According to r2SCAN, FeSi-type PtAl (+1.2% strain applied along the [111] axis) has a computed E$_{gap}$ of 0.00 eV. Experiment gives unstrained PtAl (P213) a band gap of 0 eV (a metal, no gap).

At the MN15-L level, NaCuSe [P$\bar{6}$m2] shows a computed E$_{gap}$ of 0.28 eV.

According to HISS, BaCdO$_{2}$ [Pnma] has a computed E$_{gap}$ of 2.95 eV.

At the PBEsol level, TiCo$_{2}$Si [Fm$\bar{3}$m] shows a computed E$_{gap}$ of 0.00 eV.

According to HSE06, Rh$_{3}$Ag$_{2}$Sb [P$\bar{3}$m1] ((0001) biaxial strain, ε$_{∥}$ = +2.4%, ε$_{⊥}$ = 0) has a computed E$_{gap}$ of 0.00 eV.

According to DD-r2SCANH, Ag$_{2}$InBSe$_{4}$ [I$\bar{4}$] has a computed E$_{gap}$ of 1.64 eV.

According to HSE06, CdZn3S4 [Amm2] has a computed E$_{gap}$ of 2.85 eV. Experimentally, Cd0.25Zn0.75S (alloy, P63mc) has a band gap of 3.2 eV (film, optical absorption).

According to RS-DDH, K$_{2}$TiCl$_{6}$ [P$\bar{3}$m1] has a computed E$_{gap}$ of 4.56 eV.

At the LDA level, ordered PbSe$_{0.75}$S$_{0.25}$ [Pm$\bar{3}$m] shows a computed E$_{gap}$ of 0.00 eV.

According to HSE12s, LaNiCu2 [R3m] has a computed E$_{gap}$ of 0.00 eV.

According to optB88-vdW, LaPdPt4 [Cmmm] has a computed E$_{gap}$ of 0.00 eV.

According to LDA, NiAu$_{2}$Zn [I$\bar{4}$m2] has a computed E$_{gap}$ of 0.00 eV.

According to r2SCAN+D3(BJ), Y2ScInN4 [P4/mmm] (-1.5% biaxial strain in the (001) plane) has a computed E$_{gap}$ of 0.41 eV.

According to r2SCAN+D3(BJ), BiSb3S4Te2 [Cm] (-2% uniaxial strain along [010]) has a computed E$_{gap}$ of 0.76 eV.

At the HSE06 level, InGaMgO$_{4}$ [R3m] shows a computed E$_{gap}$ of 3.73 eV.

According to r2SCAN, SrSe$_{2}$ [C2/c] (at the lattice parameters of SrS$_{2}$) has a computed E$_{gap}$ of 0.54 eV.

At the PBEsol0 level, CuAgIn2S2Se2 [P1] shows a computed E$_{gap}$ of 1.57 eV.

According to HSE06, TiTa3C2 [P3m1] has a computed E$_{gap}$ of 0.00 eV.

According to optPBE-vdW, Ga$_{2}$Te$_{3}$ [I4$_{1}$md] (biaxially strained by -0.75% in the (001) plane) has a computed E$_{gap}$ of 0.88 eV. Measurements on unstrained Ga2Te3 (sphalerite, F-43m) find a band gap of 1.35 eV (298 K).

At the PBEsol level, epsilon-Ti$_{2}$N [P4$_{2}$/mnm] (+1.5% strain applied along the [110] axis) shows a computed E$_{gap}$ of 0.00 eV.

According to r2SCAN, Be$_{2}$Zn$_{3}$S$_{5}$ [R3m] has a computed E$_{gap}$ of 3.25 eV.

At the rev-vdW-DF2 level, Mo$_{6}$GaSi [Pm$\bar{3}$] shows a computed E$_{gap}$ of 0.00 eV.

According to DD-r2SCANH, TiO2-II [Pbcn] (-1% biaxial strain in the (001) plane) has a computed E$_{gap}$ of 4.33 eV. When TiO2 (Pbcn) is measured, the band gap is 3.18 eV (powder, nanostructure, valence-loss EELS and UV-VIS diffuse reflectance).

At the r2SCAN+rVV10+SOC level, Ag2CdGeCl6 [R3] (on the lattice of Ag2PbGeCl6) shows a computed E$_{gap}$ of 2.86 eV.